Computed values

Q: What does HISS give for orthorhombic NiRuMo₂ (space group Pmm2)?
A: The calculated bandgap is 0.0 eV.

Task: estimate the r2SCAN+rVV10 result for tetragonal Al₅CoY (space group P4/mmm).
Answer: N(E) within ~0.2 eV of EF 0.253 states/eV per atom

Q: What does EAM (force field) give for Ta5Mo (space group P4/mmm)?
A: The arithmetic mean of the Voigt and Reuss shear moduli is 72.22 GPa, the E_Hill is 193.4 GPa, the elastic stiffness constant C11 is 266.5 GPa, the elastic stiffness constant C12 is 165.1 GPa, the elastic stiffness constant C13 is 164.1 GPa and the elastic stiffness constant C33 is 279.3 GPa.

Task: estimate the HSE06 result for cubic AgPt₆Sb (space group Fm3̄m).
Answer: mean atomic volume 16 Å³/atom

Task: estimate the r2SCAN result for rhombohedral Ce₂TeH₄ (space group R3̄m).
Answer: net magnetization 0.3 μ_B/atom

Q: What does HSE06 give for orthorhombic ZnInTlSiTe₄ (space group I222) (under uniaxial strain of +1.5% in the [100] direction) (remark: without LO-TO splitting)?
A: The highest phonon wavenumber at q = 0 (without LO–TO splitting) is 357 1/cm.

Q: What does HSE06 give for tetragonal cobalt distannide (CoSn₂) (space group I4/mcm) (under uniaxial strain of +3% in the [110] direction)?
A: The calculated bandgap is 0.0 eV.

Q: What does HSE06 give for orthorhombic Pt₂Ir₂Pb₄C₃N (space group Fmmm)?
A: The mean atomic volume is 19 Å³/atom.

Task: estimate the PBEsol result for orthorhombic In₄Au₃ (space group Cmmm).
Answer: bulk modulus K 64 GPa

Task: estimate the r2SCAN result for cubic perovskite YbCsCl₃ (space group Pm3̄m) (under uniaxial strain of +2.4% in the [110] direction).
Answer: strain energy per atom 1.942 meV atom⁻¹ and applied uniaxial stress (σ > 0 for tension) 0.815 GPa

Q: What does r2SCAN+rVV10 give for hexagonal IrNi₂Co₉ (space group P6̄2m)?
A: The N(E) within ~0.4 eV of EF is 0.769 states/eV per atom, the spin polarisation of the electronic states near the Fermi level is -59.27 %, the largest local spin magnetic moment μ_spin is 1.919 μB and the ΔH_mix relative to Co₃Ni (P6̄m2) and Co₃Ir (P6̄m2) is -20.83 meV atom⁻¹.

Task: estimate the WC result for rhombohedral GaYO₃ (space group R3̄c).
Answer: mean atomic volume 11 Å³/atom

Task: estimate the MS0 result for cubic GaCuZnIr (space group F4̄3m).
Answer: N(E) within ~0.2 eV of EF 0.380 states/eV per atom and average Fermi velocity 8.177 10⁵ m/s

Q: What does LDA (VWN) give for cubic RhWTa₂ (space group Fm3̄m)?
A: The N(E) within ~0.2 eV of EF is 0.931 states/eV per atom and the average Fermi velocity is 3.572 10⁵ m/s.

Q: What does PBEsol give for monoclinic silver indium ditelluride (AgInTe₂) (space group C2/m)?
A: The mean atomic volume is 26 Å³/atom.
In the lab, AgInTe2 (I-42d) shows a volume of 33.02 Å³/atom (diffraction).

Task: estimate the PBEsol result for rhombohedral ordered Hg₀.₇₅Zn₀.₂₅S (space group R3m).
Answer: elastic stiffness constant C44 16.49 GPa, VRH Poisson's ratio 0.369, longitudinal sound speed in the polycrystalline material 3.538 km/s, vt (polycrystal) 1.612 km/s and θD from elastic constants 188.2 K

Q: What does PBEsol give for tetragonal Ni₂YbSi₂ (space group I4/mmm) (+0.75% equibiaxial strain in (100))?
A: The N(E) within ~0.2 eV of EF is 1.388 states/eV per atom, the strain energy per atom is 1.116 meV atom⁻¹ and the average in-plane stress (tensile positive) is 1.688 GPa.

Task: estimate the HSE06 result for Y4P3Sb (space group Cmmm).
Answer: formation enthalpy -1.7 eV atom⁻¹

Q: What does r2SCAN give for tetragonal Hf₂Pb₃O₇ (space group I4/mmm)?
A: The hole effective mass mh* harmonically averaged over directions is 0.565 m_e.

Task: estimate the r2SCAN+D3(BJ)-ATM result for orthorhombic BiAuNaRb (space group Ama2).
Answer: formation enthalpy -0.4 eV atom⁻¹

Task: estimate the HSE06 result for Fe6Pt4NiPd (space group I4/mmm) (remark: doubtful: the reference from which the result counts may be unsound).
Answer: ΔH_mix relative to Fe₃Pt₂Pd (P4/mmm) and Fe₃Pt₂Ni (P4/mmm) 8.343 meV atom⁻¹

Q: What does vdW-DF3-opt1 give for rhombohedral InK₂CsCl₆ (space group R3̄)?
A: The ΔH_mix relative to K₃InCl₆ (R3̄) and Cs₃InCl₆ (R3̄) is 21.23 meV atom⁻¹.

Q: What does PBEsol give for orthorhombic ordered PtSi₀.₂₅Ge₀.₇₅ (space group Pmm2)?
A: The formation enthalpy is 0.4 eV atom⁻¹.

Q: What does SOGGA11 give for cubic AlCuCoIr (space group F4̄3m)?
A: The lowest optical phonon frequency at Γ (imaginary shown as negative) is 151.2 1/cm.